Simulation summary

The (100) facet of Al2S3 [C2/m] (thickness t = 22.3 Å) was studied in DFT (PBEsol), where its E_vac − E_VBM equals 6.15 eV.
The (001) facet of Ru2V5 [C2/m] (thickness t = 13.1 Å) was studied in r2SCAN meta-GGA, where its mean NN distance equals 2.500 Å, its separation of the film's two opposite outermost atomic planes equals 11.80 Å and its shortest nearest-neighbor distance equals 2.403 Å.
The (10-10) facet of D019 Co3Ti (thickness t = 8.7 Å) was studied in DFT (PBEsol) (remark: doubtful), where its D(E) averaged from about 0.2 eV below to about 0.2 eV above EF equals 1.322 states/eV per atom and its spin polarization around the Fermi energy equals -57.60 %.
A (0001) film of Pd3Ni (about 9 Å thick, with Zn for the outermost Pd) was studied in DFT (PBEsol), where its workfunction equals 4.69 eV.
Within AM05, ScCo [Pm-3m] (remark: doubtful: the moment doesn't fit the electron count, so bands are partly filled on this k-mesh) is found to have a highest spin magnetic moment among all atomic sites of 0.109 Bohr magnetons.
Within DFT (PBEsol), GaIn2Zn9Ca3 [Fmm2] (remark: doubtful: the cell and its end members may not have kept one structure) is found to have a formation energy referenced to the I4mm phases of CaZn3Ga and CaZn3In of 1.196 meV atom⁻¹.
Within DFT-LDA, the (010) facet of baddeleyite-type TiO2 [P21/c] (thickness t = 7.3 Å) is found to have an E_vac − E_VBM of 6.01 eV. As measured, TiO2 (phase not stated) has an ionisation energy of 7.3 eV.
Within PET-OMAD-S (machine-learned potential), Pt8Cu3AgGa4 [Immm] is found to have a V/N of 14.1 A^3/atom.
Within DFT (PBEsol), the (110) facet of CoRu4Hf5 [P4/mmm] (thickness t = 6.8 Å) is found to have a workfunction of 4.46 eV.
The (100) surface of CsAuH3 [I4/mmm] (6.2 Å film) was studied in r2SCAN meta-GGA, where its E_vac − E_VBM equals 5.47 eV.
Within DFT (PBEsol), the (100) facet of AlCu2BSe4 [I-4] (thickness t = 8.1 Å) (remark: doubtful: the cells may differ in a second way, such as a distortion that only some of them made, so their differences needn't come from the stated change) is found to have a calculated Eg (direct) of 1.498 eV.
Within r2SCAN meta-GGA, Ba3CaRu2O9 [P63/mmc] (remark: not the ground state) is found to have a cell length a of 5.913 Å and a cell parameter along the c axis of 14.31 Å. In the lab, it shows a = 5.9, c = 14.57 Å (diffraction).
Within DFT (PBEsol), an In-for-Ge substitution in Ga2Ge2O7 [C2/m] (on 1 of 6 sublattice sites) is found to have a net spin magnetisation per cell of 1 Bohr magnetons and a highest spin magnetic moment among all atomic sites of 0.128 Bohr magnetons.
Within AM05, ZrZnCu2Se4 [I-42m] is found to have a V/N of 22.5 A^3/atom.
Within mBEEF, the (110) facet of SnInSr2 [Fm-3m] (thickness t = 5.6 Å) (remark: doubtful) is found to have a D(E) averaged from about 0.2 eV below to about 0.2 eV above EF of 0.695 states/eV per atom.
Within r2SCAN meta-GGA, a Cl-for-O substitution in CuScOS [R-3m] (on 1 of 8 sublattice sites) is found to have a cell length a of 3.688 Å, a cell parameter along the c axis of 28.89 Å, a ⟨d⟩ from the doped site to its 4 NNs of 2.503 Å and a change in cell volume per atom of 4.253 %.
The (0001) surface of Y2Pt6Si [R-3m] (11.5 Å film) was studied in AM05, where its D(E) averaged from about 0.2 eV below to about 0.2 eV above EF equals 0.394 states/eV per atom.
The (110) facet of AuZr2B2 [Cmmm] (thickness t = 12.2 Å) was studied in r2SCAN+SOC, where its D(E) averaged from about 0.2 eV below to about 0.2 eV above EF equals 0.428 states/eV per atom.
In5As3S3 [Pm] was studied in DD-RSH-CAM, where its calculated largest energy gap near the Fermi level equals 1.169 eV and its calculated E_LUMO − E_HOMO equals 1.169 eV.
BiRh6Mg5 [Cmmm] was studied in DFT (PBEsol) (remark: without LO-TO splitting), where its highest Γ-point phonon frequency equals 329 1/cm.
A Ti-for-Mo substitution (site 3 of 3) in Mo5WTa6 [C2/m] (on 1 of 10 sublattice sites) was studied in HSE06 hybrid DFT (remark: doubtful: it includes the strain energy of another functional's geometry), where its energy of substitution equals 0.39 eV.
As substituting for Ge (next to 2 Ge and 2 Sn) in SnGe [Cm] (1 in 18) was studied in r2SCAN+SOC, where its D(E) averaged from about 0.4 eV below to about 0.4 eV above EF equals 0.123 states/eV per atom.
Within HSE06 hybrid DFT, a neutral In vacancy (site 3 of 6) in AlIn6P2As5 [Cm] (42 atoms per supercell, pure elements as reference) (remark: doubtful) is found to have a defect formation energy of 4.37 eV.
A neutral Sn vacancy in SnSi3 [C2/m] (Si-rich environment, 32 atoms per supercell) was studied in DFT (PBEsol), where its defect formation energy equals 1.21 eV.
Within r2SCAN meta-GGA, Cu2NiPd4 [C2/m] is found to have a mass density of 10.73 g/cc, a mean NN distance of 2.563 Å, a cell length a of 8.585 Å, a lattice constant b of 3.855 Å, a cell parameter along the c axis of 5.748 Å and a β (conventional cell) of 95.62 deg.
Within MACE-MPA-0 (machine-learned potential), the (11-20) facet of GaRhSr2 [R3m] (thickness t = 10.7 Å) is found to have a surface energy γ of 0.55 J/m^2.
Within r2SCAN meta-GGA, Pt8Ru [I4/mmm] is found to have a D(E) averaged from about 0.4 eV below to about 0.4 eV above EF of 1.467 states/eV per atom.
Within HSE06 hybrid DFT, Ag substituting for Be in BeHgS2 [I-42d] (1 in 8) is found to have a calculated E_LUMO − E_HOMO of 0.000 eV.
The (100) facet of Hg2Cd2MgS5 [I-4m2] (thickness t = 4.1 Å) was studied in HSE06 hybrid DFT, where its calculated band-gap energy equals 2.69 eV.
Within vdW-DF-C09, the (110) facet of In3Ir [Pnma] (thickness t = 11.1 Å) is found to have a calculated band-gap energy of 0.00 eV. Experiment gives bulk In3Ir (P42/mnm) a band gap of 0 eV (metallic, no gap).
Within r2SCAN meta-GGA, a P-for-S substitution in Y2S2Se [Immm] (on 1 of 14 sublattice sites) is found to have an energy of substitution of 3.40 eV.
Within DFT (PBEsol), a (10-10) thin film of MoW9Ta2 (~8 Å thick ({211} of the parent cubic lattice)) is found to have a D(E) averaged from about 0.2 eV below to about 0.2 eV above EF of 0.806 states/eV per atom.